First-principles data

Q: What does DFT (PBE) give for NiSnAs2 (space group #160) (-1% uniaxial strain parallel to [11-20])?
A: The unit cell dimension a is 3.993 Å, the cell length c is 20.53 Å, the D_calc is 5.794 g cm⁻³, the average nearest-neighbor distance is 2.409 Å, the shortest Ni–neighbor distance in the first coordination shell is 2.317 Å and the maximum distance from Ni to its first-shell neighbors is 2.352 Å.

Q: What does DFT (r2SCAN) give for W2Mo2BP (space group #4)?
A: The electronic density of states near the Fermi level (within about 0.4 eV) is 0.490 states/eV per atom.

Q: What does DFT (PBE) give for La2NiIn5Ga5 (space group #119) (-1.6% biaxial strain parallel to (001))?
A: The unit cell dimension a is 4.537 Å, the cell length c is 29.53 Å, the D_calc is 6.878 g cm⁻³, the average nearest-neighbor distance is 2.776 Å, the shortest Ni–neighbor distance in the first coordination shell is 2.592 Å and the maximum distance from Ni to its first-shell neighbors is 2.593 Å.

Task: estimate the DFT (LDA) result for a sheet of GaTe (+1.6% biaxial strain in its plane).
Answer: conduction band minimum below the vacuum level 4.0 eV

Task: estimate the WC result for TiNbAlC (space group #164) (0% unlike-species pairs, P-3m1 ordering).
Answer: calculated band gap 0.0 eV

Q: What does DFT (PBEsol) give for Ti2VTa2C5 (space group R-3m)?
A: The softest optical mode frequency at q = 0 (negative if unstable) is 102.1 cm⁻¹.

In the lab, TaC (Fm-3m) shows a bulk modulus of 330 GPa.
Q: What does DFT (PBEsol) give for rock-salt TaC (space group #225)?
A: The bulk modulus B is 347 GPa.

Q: What does DFT (PBE) give for GaB2P3 (space group #36) (remark: doubtful: the gap is so narrow that the bands may be inverted)?
A: The m_h* (harmonic average over directions) is 0.328 m_e.

Q: What does rVV10 give for Hf2Si3C3Sn2 (space group #160)?
A: The electronic density of states near the Fermi level (within about 0.2 eV) is 0.323 states/eV per atom.

Task: estimate the DFT (LDA) result for Ru2RhCoAl4 (space group #123) (remark: doubtful).
Answer: electronic density of states near the Fermi level (within about 0.2 eV) 0.507 states/eV per atom

Q: What does DFT (PBEsol) give for YBiSbO4Br (space group #139) (+1.5% biaxial strain parallel to (001))?
A: The unit cell dimension a is 5.482 Å, the cell length c is 17.73 Å, the D_calc is 7.026 g cm⁻³, the average nearest-neighbor distance is 2.335 Å, the shortest Y–neighbor distance in the first coordination shell is 2.371 Å and the maximum distance from Y to its first-shell neighbors is 2.371 Å.

Q: What does PET-OMat-S (machine-learned potential) give for a nanosheet of ZrSeTe (ΔL/L_0 = +1.6% along the in-plane direction orthogonal to a shortest lattice vector, other dimensions clamped)?
A: The strain energy E_s is 1.541 meV per atom and the σ_2D (uniaxial, tensile positive) is 0.700 N/m.

In experiments on Ge (Fd-3m), the volume is 22.63 Å³/atom (diffraction).
Task: estimate the GFN1-xTB (tight binding) result for Ge-II.
Answer: mean atomic volume 19 Å³ per atom

Task: estimate the MACE-MPA-0 (machine-learned potential) result for CoNiCuSn (space group #11) (+0.75% uniaxial strain parallel to [001]).
Answer: strain energy E_s 0.410 meV per atom and σ (uniaxial, tension positive) 1.264 GPa

In the lab, unstrained Te (P3221) shows a highest zone-centre phonon of 141 cm⁻¹ (Raman at room temperature).
Q: What does PBE+D4 give for trigonal Te (space group #152) (+2% biaxial strain parallel to (0001)) (remark: without LO-TO splitting)?
A: The highest optical phonon frequency at Γ is 129 cm⁻¹.

Task: estimate the PBE+D3(BJ) result for GaS (space group #166) ((0001) plane strained biaxially by +2.4%, remaining dimensions unchanged).
Answer: m_h* (harmonic average over directions) 0.344 m_e, strain energy E_s 9.379 meV per atom and average in-plane stress (tensile positive) 2.938 GPa

When unstrained LaTaO4 (Cmc21) is measured, the volume is 13.72 Å³/atom (diffraction).
Task: estimate the DFT (PBE) result for LaTaO4 (space group #36) (+1% biaxial strain parallel to (001)).
Answer: mean atomic volume 14 Å³ per atom

Task: estimate the DFT (PBE) result for SnSiO4 (space group #5) (-3% biaxial strain parallel to (001)).
Answer: strain energy E_s 5.929 meV per atom and average in-plane stress (tensile positive) -1.451 GPa

Q: What does hybrid DFT (HSE06) give for Pb4Te3Se (space group #160)?
A: The calculated E_g^dir is 0.623 eV.

Q: What does DFT (PBE) give for Cd2Zn2S3Se (space group #156) (fixed Mg2Zn2S3Se cell) (remark: doubtful)?
A: The low-frequency dielectric constant is 9.

Task: estimate the PBE+D3(BJ) result for CuHFCl (space group #160) (+1% biaxial strain parallel to (0001)).
Answer: strain energy E_s 0.983 meV per atom and average in-plane stress (tensile positive) 0.900 GPa

When Zr (P63/mmc) is measured, the volume is 23.28 Å³/atom (diffraction).
Q: What does DFT (r2SCAN) give for α-Zr?
A: The mean atomic volume is 24 Å³ per atom.

Task: estimate the PET-MAD-S 1.6 (machine-learned potential) result for Ni2AuSn (space group #63) (+2.4% biaxial strain parallel to (001)).
Answer: strain energy E_s 9.380 meV per atom and average in-plane stress (tensile positive) 4.092 GPa

Q: What does DFT (PBE) give for K3BiNb2O9 (space group #99) (+1.2% biaxial strain parallel to (001))?
A: The strain perpendicular to the (001) plane is -0.239 %.

Q: What does DFT (LDA) give for Cu6SnGe (space group Pmm2) (+1% uniaxial strain along [001])?
A: The electronic density of states near the Fermi level (within about 0.2 eV) is 0.276 states/eV per atom.

In experiments on TiO2 (P42/mnm), the volume is 10.40 Å³/atom (diffraction).
Q: What does PET-MAD-S 1.6+D3(BJ) (machine-learned potential) give for TiO2 (space group #180)?
A: The mean atomic volume is 20 Å³ per atom.

Q: What does DFT (PBE) give for SnSi2 (space group #191)?
A: The total density of states (TDOS) at E_F is 0.601 states/eV per atom and the energy relative to the C2/m phase is 320.7 meV per atom.

Q: What does DFT (PBEsol) give for LaFeGe (space group P-62m) (on the lattice of ScFeGe)?
A: The average nearest-neighbor distance is 2.544 Å and the ⟨d⟩ from the La site to its 15 NNs is 2.996 Å.

Q: What does PET-OMat-S+D3(BJ) (machine-learned potential) give for Au2WS4 (space group #111)?
A: The mean atomic volume is 24 Å³ per atom.

When ZnAl2O4 (Fd-3m) is measured, the formation enthalpy is -2067 kJ/mol (cubic).
Q: What does DFT (LDA) give for ZnAl2O4 spinel (space group Fd-3m) (remark: doubtful: it includes the strain energy of another functional's geometry)?
A: The ΔH_f is -3.2 eV per atom.

Q: What does Stillinger-Weber (force field) give for Cd5SSe4 (space group R3m)?
A: The VRH shear modulus G is 32.99 GPa, the VRH-averaged elastic modulus E is 82.49 GPa, the C11 is 101.7 GPa, the C12 is 33.40 GPa, the C13 is 29.87 GPa and the C33 is 105.3 GPa.

Task: estimate the DFT (r2SCAN) result for Re3B (space group #63) (pressure: 5 GPa).
Answer: electronic density of states near the Fermi level (within about 0.2 eV) 0.526 states/eV per atom